Calculated properties

ordered Mg₀.₅Zn₁.₅Ni in No. 191 was studied in PET-OMat-S (machine-learned potential), where its elastic constant C44 equals 46.79 GPa, its Poisson's ratio (Hill average) equals 0.305, its longitudinal speed of sound in a polycrystal equals 4.942 km/s, its transverse speed of sound in a polycrystal equals 2.618 km/s and its elastic Debye temperature equals 355.9 K.
Within BLYP, K2YO6I in Fm-3m is found to have a lowest optical phonon at the zone centre (negative if imaginary) of 91.03 cm⁻¹, a mean electronic relative permittivity of 3.747, a long-wavelength refractive index (mean over directions) of 1.936 and a birefringence (extraordinary less ordinary index) of 0.000.
Within SevenNet-0 (machine-learned potential), Cd2ZnTe3 in P3m1 (-0.5% biaxial strain in the (0001) plane) (remark: without LO-TO splitting) is found to have a highest zone-center phonon frequency of 158 cm-1.
LuBiO2I2 in P4mm was studied in DFT (LDA) (remark: without LO-TO splitting), where its highest zone-center phonon frequency equals 489 cm-1.
Within DFT (PBEsol), Pt₂AgGa in No. 123 is found to have a density of states within about 0.4 eV of the Fermi level of 0.250 states/eV per atom.
Within DFT (r2SCAN), YAl2Ga2N5 in R3m is found to have a hole mass (harmonic mean over directions) of 0.739 m_e.
Within HSEsol, Cu3Ir in I4/mmm is found to have a computed band gap of 0.00 eV.
Within MACE-MPA-0 (machine-learned potential), TbOs₂Si₂ in No. 139 is found to have a volume of 17.1 Å³/atom. In experiments on it, the volume is 16.62 Å³/atom (diffraction).